r²SCAN gives monoclinic potassium nitrite (P21/c, #14) a volume of 18 Å³/atom. Experiment gives KNO2 (Cm) a volume of 18.41 Å³/atom (diffraction).
r²SCAN predicts that tetragonal mercury sulfide (P42/mnm, #136) has a volume of 27 Å³/atom. When HgS (F-43m) is measured, the volume is 25.05 Å³/atom (diffraction).
r²SCAN predicts that monoclinic In3AsS3 (Cm, #8) has a volume of 28 Å³/atom.
PBEsol+SOC gives orthorhombic cesium tetrabromogallate (Pnma, #62) a volume of 38 Å³/atom.
LAK gives trigonal Ba3As2S8 (P-3m1, #164) a volume of 28 Å³/atom.
PBEsol predicts that monoclinic CoPt (P21/m, #11) has a volume of 13 Å³/atom. As measured, CoPt (P4/mmm) has a volume of 13.34 Å³/atom (diffraction).
HSE06 gives ZrTiNbSb (I4/mmm) a volume of 19 Å³/atom.
PBEsol gives W5RuIr4 (P4/mmm) a volume of 15 Å³/atom.
HSE06+D3 predicts that Sn4Cd3HgSe8 (R3m) has a volume of 31 Å³/atom.
PET-OMat-S (machine-learned potential) predicts that orthorhombic HgZn3Te4 (Pmm2, #25) has a volume of 31 Å³/atom.
SevenNet-l3i5 (machine-learned potential) predicts that monoclinic Co4Pt4Ni5Rh (Pm, #6) has a volume of 13 Å³/atom.
r²SCAN gives PtAl4Ge (P4/mmm) a volume of 18 Å³/atom.
r²SCAN gives trigonal HfV8Mo2W (P3m1, #156) a volume of 15 Å³/atom.
PBEsol gives hexagonal VFeSb (P63/mmc, #194) a volume of 14 Å³/atom.
PBEsol predicts that monoclinic Ti8N3O2 (C2/m, #12) has a volume of 11 Å³/atom.
PET-OMAD-S (machine-learned potential) gives orthorhombic Hf5ScAu8 (Amm2, #38) a volume of 18 Å³/atom.